Simulation summary

| compound | space group | case | observed | method | result |
|---|---|---|---|---|---|
| (001) AlAu2ReSi surface | P4/nmm | slab: large | - | RPBE | DFT-RPBE COOH adsorption energy -0.08 eV; DFT-RPBE HCOO adsorption energy -0.34 eV; COOH adsorption energy minus HCOO adsorption energy using the RPBE functional 0.26 eV |
| Pd3Bi2S6 | P-3m1 | - | - | rev-vdW-DF2 | magnetization M 0.00 Bohr magnetons per atom |
| Sr2NbO4 | Cmce | - | - | r²SCAN | atomic volume 14.6 Å3/atom |
| Sn2Nb | I4/mcm | - | - | r²SCAN | bulk modulus K 103 GPa |
| B2 OsTi | Pm-3m | - | volume = 14.47 Å³/atom (diffraction) | r²SCAN | atomic volume 14.6 Å3/atom |
| BiYO3 | R3c | - | BiYO3 (defective fluorite-type cubic, Fm-3m): smallest direct gap = 3.6 eV (film, spectroscopic ellipsometry and optical transmission) | HSE06 | calculated E_gap 4.30 eV |
| Ir8Ca3Ge4As4 | P4/mmm | - | - | PBEsol | atomic volume 18.6 Å3/atom |
| Pd4Sb | R-3m | - | - | r²SCAN | atomic volume 15.9 Å3/atom |
| Ta8Ti8CsC8P4Se8 | P-6m2 | - | - | r²SCAN | ρ 7.06 g/cm^3; energy relative to competing phases 57 meV/atom; cohesive energy (E_coh) 6.36 eV per atom; density of states at the Fermi level 0.36 per eV per atom |
| alpha-NaFeO2-type BiKS2 | - | - | - | the study of doping limits (r²SCAN+rVV10, against HSE06's band edges) | lowest Fermi level attainable by p-type doping, referenced to the VBM 0.60 eV; CBM energy minus n-type Fermi-level pinning energy 0.12 eV |
| Th2Mg14Bi2O21 | C2/m | - | - | r²SCAN+U | magnetization M 0.00 Bohr magnetons per atom |
| BiCa3I3 | I4132 | H in an interstitial position (H(i)) | - | the study of a defect (r²SCAN+rVV10, against HSE06's band edges) | defect formation energy at mid-gap under the most favorable growth conditions 1.42 eV; formation energy of H_i⁺ at the VBM 0.65 eV |
| (210) Pd6SiAs surface | Pmc21 | - | - | r²SCAN | surface energy per unit area 1.29 J m-2 |
| Sc16Ge11Te | P-4 | - | - | r²SCAN | bulk modulus K 85 GPa |
| Ga2MgS4 | C2/c | - | - | r²SCAN | ρ 3.29 g/cm^3; energy relative to competing phases -17 meV/atom; cohesive energy (E_coh) 3.83 eV per atom |
| ReW4B2P | I4/mcm | - | - | r²SCAN | calculated E_gap 0.00 eV |
| PtCaSr2AsTe2 | P63/mmc | - | - | r²SCAN | atomic volume 29.4 Å3/atom |
| Ba3AuP8F48 | Fmm2 | - | - | r²SCAN | formation energy per atom -2.93 eV per atom |
| Ir6Sr2KGe2Si2As2 | I4/mmm | - | - | r²SCAN | atomic volume 19.6 Å3/atom |
| Sc9K2Te12 | P-31m | - | - | r²SCAN+rVV10 | formation energy per atom -1.42 eV per atom |
| Li29Zn2O(CN2)15(NH2) | P1 | - | - | r²SCAN | atomic volume 11.8 Å3/atom |
| (100) Cu4Ag3O8 surface | P-1 | - | - | r²SCAN | surface energy per unit area 0.40 J m-2 |
| ZnTa4 | P21/m | - | - | r²SCAN | formation energy per atom 0.03 eV per atom |
| (112) Tl5Th3 surface | Cmcm | - | - | r²SCAN+rVV10 | surface energy per unit area 1.18 J m-2 |